First-principles data

| Crystal | Space group | Case | Method | Remark | Result | lab value |
|---|---|---|---|---|---|---|
| InGaAlSb3 (11-20) | P3m1 | 8.9 Å thick | hybrid DFT (HSE06) | - | conduction band minimum below the vacuum level 3.8 eV | - |
| zinc-blende TiC | F-43m | (110) surface, 11.7 Å film | DFT (PBE) | - | ionization potential 3.5 eV | - |
| MgZn3O4 | P3m1 | (11-20) surface, 6.5 Å film | HSE06@PBE | - | computed direct gap Eg,dir 3.569 eV | MgZn3O4 (alloy, P63mc): band gap = 3.83 eV (film, optical absorption) |
| P | Cmce | substitutional S impurity, 1 of 24 replaced | PBEsol+D3(BJ) | doubtful: it includes the strain energy of another functional's geometry | energy of substitution 0.4 eV | - |
| Pt2STe | R3m | sheet, 3 layers | optB88-vdW | - | near-Fermi-level density of states (DOS, window half-width ≈ 0.2 eV) 0.535 states/eV per atom | - |
| NiAs-type AuSn (11-20) | - | 8.6 Å thick | DFT (PBE) | doubtful: it includes the strain energy of another functional's geometry | surface energy σ 0.6 J/m² | - |
| ordered W0.5Mo0.5Te2 | P21/m | Se at the Te position (site 3 of 4), 1 of 16 replaced | DFT (PBE) | - | near-Fermi-level density of states (DOS, window half-width ≈ 0.4 eV) 0.327 states/eV per atom | - |
| NaTaO3 | R-3c | - | SevenNet-0 (machine-learned potential) | - | V/N 12 A^3/atom | NaTaO3 (Pnma): volume = 12.54 Å³/atom (diffraction) |